- hafnium rhenium silicide (HfReSi) (#157), neutral V_Si defect (9-fold site), 27-site supercell: r2SCAN average DOS within approximately ±0.4 eV of the Fermi level 0.408 states/eV per atom
- MgZn3Si4N8 (P1): PET-OMAD-S (machine-learned potential) polycrystalline shear wave velocity 5.011 km/s, elastic Debye temperature θD 760.1 K
- Hf-Cd compound HfCd (#129): r2SCAN+D3(BJ) volume 20.9 Å3/atom
- NaGaSi2O6 (C2/c): PBE volume 10.9 Å3/atom [expt.: volume = 10.44 Å³/atom (diffraction)]
- LaSc (P4/mmm): PBEsol (remark: doubtful: the cell and its end members may not have kept one structure) ΔH_mix from the Fm-3m end members La and Sc 22.49 meV/atom
- GeSiCSn (R3m), (11-20) surface, 3.7 Å film: PBEsol computed energy band gap 0.83 eV
- 4H-CSi (#186), N_C defect (site 2 of 2), 1/16 substitution: HSE06 computed largest gap near EF 2.171 eV, computed energy separation between the highest filled and lowest empty states 0.000 eV [expt.: undoped CSi (4H, P63mc): band gap = 3.26 eV (below 5 K)]
- palladium nickel silicide (PdNiSi2) (#11), (010)-oriented surface, film thickness 6.8 Å: PBE mean nearest-neighbour (NN) spacing 2.291 Å, film thickness measured between the outermost atomic centers 4.981 Å, smallest interatomic separation 2.215 Å